Simulation summary

formula, space group, system, theory, V/N [A^3/atom], experimental value
monoclinic LiAuO, #15, under 2.5 GPa pressure, SevenNet-0+D3(BJ) (machine-learned potential), 12.6, -
tetragonal SmLaSb2Te2, #99, -, MACE-MPA-0 (machine-learned potential), 30.6, -
hexagonal Li6PAs, #187, +4.5% (10-10) biaxial strain, SCAN, 16.5, -
tetragonal CoNiSi2, #123, -2.4% (100) biaxial strain, GFN1-xTB (tight binding), 11.7, -
orthorhombic WO3, #63, +2.4% axial strain in the [001] direction, r²SCAN, 14.2, unstrained WO3 (P21/c): volume 13.24 Å³/atom (diffraction)
hexagonal Co3N, #182, -, SevenNet-l3i5 (machine-learned potential), 9.9, -
tetragonal Rb2Ni4Zn2O7, #136, -, PBE+U, 13.4, -
orthorhombic Ta2CuAl, #47, -, PET-OMat-S (machine-learned potential), 15.9, -
cubic RbOs2O6, #227, -1.5% axial strain in the [001] direction, PET-MAD-S 1.6 (machine-learned potential), 14.2, "unstrained RbOs2O6 (Fd-3m): volume 14.34 Å³/atom (2 K, diffraction)"
monoclinic SiGe5P8, #6, -, MACE-MPA-0 (machine-learned potential), 22.6, -
monoclinic InGa5Al2As8, #8, -, GGA-PBEsol, 23.4, -
cubic InAs, #216, -, revPBE+D3(BJ), 28.4, volume 27.79 Å³/atom (diffraction)
trigonal Ga3Te2S, #164, P3m1 atomic arrangement with 17% mixed pairs, PET-MAD-S 1.6 (machine-learned potential), 22.9, -
rhombohedral SnSi7, #146, under 6 GPa pressure, PET-OMat-S (machine-learned potential), 18.5, -
monoclinic CdAlS2Cl, #10, -, r²SCAN, 22.9, -
rock salt ScN, #225, -, GGA-PBEsol, 11.2, volume 11.39 Å³/atom (diffraction)